Within DFT-r2SCAN, orthorhombic Ta3Co6Ga2Al (Immm) is found to have a formation energy of -0.4 eV/atom. Within DFT-r2SCAN, monoclinic Zn2Ge3O8 (C2/c) is found to have a formation energy of -1.7 eV/atom. orthorhombic GaO (Pnnm) was studied in rev-vdW-DF2, where its formation energy equals -1.6 eV/atom. Within DFT-r2SCAN, ScPt3 (P63/mmc) is found to have a formation energy of -1.1 eV/atom. When ScPt3 (Pm-3m) is measured, the formation enthalpy is -380 kJ/mol, or -0.98 eV/atom. tetragonal TbCrSi (P4/nmm) was studied in DFT-r2SCAN, where its formation energy equals -0.6 eV/atom. Within DFT-r2SCAN, rhombohedral Sc3WRu4 (R-3m) is found to have a formation energy of -0.5 eV/atom. tetragonal Hf2MnCd2 (I4/mmm) was studied in DFT-r2SCAN, where its formation energy equals -0.1 eV/atom. Within DFT-r2SCAN, monoclinic Be2Si2As3P (C2) is found to have a formation energy of -0.3 eV/atom. tetragonal ordered Ge0.2Si0.8C (I-4) was studied in DFT-HSE06, where its formation energy equals -0.1 eV/atom. Within DFT-r2SCAN, KSn2Ge3 (Cmcm) is found to have a formation energy of -0.1 eV/atom. monoclinic CsSi (C2/c) was studied in r2SCAN+rVV10, where its formation energy equals -0.2 eV/atom. orthorhombic Cd31MoTe24Se8 (Cmm2) was studied in r2SCAN+rVV10, where its formation energy equals -0.5 eV/atom. Within r2SCAN+rVV10, tetragonal Nb3Te2 (I4/mmm) is found to have a formation energy of -0.4 eV/atom. Within DFT-r2SCAN, L21 Fe2TiAl is found to have a formation energy of -0.3 eV/atom. Within DFT-r2SCAN, orthorhombic Li2HgAl2S5 (C222_1) is found to have a formation energy of -1.2 eV/atom. monoclinic Sr3MgTa2O9 (P2_1/c) was studied in DFT-r2SCAN, where its formation energy equals -3.3 eV/atom.